V5Au [Cmmm] / DFT-PBEsol / longitudinal acoustic velocity (polycrystalline average) 5.745 km/s / polycrystalline transverse sound velocity 2.877 km/s / Debye temperature derived from elastic moduli 403.1 K
FePt2 [C2/m] / HSEsol / volume per atom 14 Å³/atom
In2AlP2As [Cm] / PBE0 / calculated direct gap Eg,dir 2.327 eV
Mg3HgZn2Te6 [P3m1] / DFT-PBEsol / E_f -0.5 eV atom⁻¹
SrCaBi2O6 [R3] / DFT-PBEsol / electron band mass 2.00 m_0
Ti5W4 [P-3m1] / r2SCAN+SOC / volume per atom 16 Å³/atom
LiSn2Cl5 [P1] / SevenNet-0 (machine-learned potential) (remark: without LO-TO splitting) / ω_max(Γ) 271 cm-1
zinc-blende BeSe [F-43m], +3% biaxial strain in the (001) plane, other dimensions held / DFT-PBEsol / strain-induced change in total energy 16.12 meV/atom / mean in-plane normal stress in the tension-positive convention 4.888 GPa
LiCaP [P-6m2] / RPA@r2SCAN / E_f -1.0 eV atom⁻¹
In4AlAs5 [I-4m2] / DFT-PBEsol / Hill-averaged shear modulus GH 28.41 GPa / Young's modulus E in the Hill approximation 73.33 GPa / C11 102.5 GPa / C12 27.77 GPa / C13 45.79 GPa / C33 81.92 GPa
TiCoGe [P-62m] / r2SCAN+rVV10 / total magnetic moment per atom 0.2 Bohr magnetons per atom
chalcopyrite ZnSnP2 [I-42d], +1.6% (100) biaxial strain / DFT-r2SCAN / lowest q = 0 optical phonon frequency ν_opt (minus sign if imaginary) 86.89 cm-1 / κl,avg (300 K) 32.74 W m⁻¹ K⁻¹ / κph(300 K) perpendicular to the c axis 32.23 W m⁻¹ K⁻¹ / c-axis lattice thermal conductivity at 300 K 33.76 W m⁻¹ K⁻¹ / directionally averaged lattice thermal conductivity at 300 K without isotope scattering 37.07 W m⁻¹ K⁻¹; vs experiment: unstrained ZnSnP2 (I-42d): thermal conductivity = 4.2 W/(m K) (polycrystal, 300 K, flash thermal diffusivity)
Ga4AlN5 [R3m] / PET-MAD-S 1.6+D3(BJ) (machine-learned potential) / Hill-averaged shear modulus GH 115.4 GPa / Young's modulus E in the Hill approximation 289.6 GPa / C11 387.2 GPa / C12 119.0 GPa / C13 83.11 GPa / C33 422.4 GPa
AgPdIn2Bi2 [F222] / DFT-r2SCAN / calculated density 10.10 g/cm3 / mean nearest-neighbour distance 2.965 Å / unit-cell edge length a 5.798 Å / b 9.862 Å / lattice parameter c 9.913 Å / average nearest-neighbor distance at the 10-coordinate Pd site 2.978 Å
LaNiZnAl [R3m] / DFT-PBEsol / C13 57.80 GPa / C33 86.21 GPa / C44 25.51 GPa / direction-averaged Drude plasma frequency 3.790 eV / Drude plasma frequency for light polarized in the basal plane 4.118 eV / ħω_p,c 3.029 eV
SiGe [Pmma], +3% (010) biaxial strain / GFN1-xTB (tight binding) / calculated Eg 0.0 eV; vs experiment: Si0.5Ge0.5 (alloy, amorphous): optical gap = 1.45 eV (film, hydrogenated a-Si,Ge:H, about 50 at.% Ge, glow discharge, Tauc plot)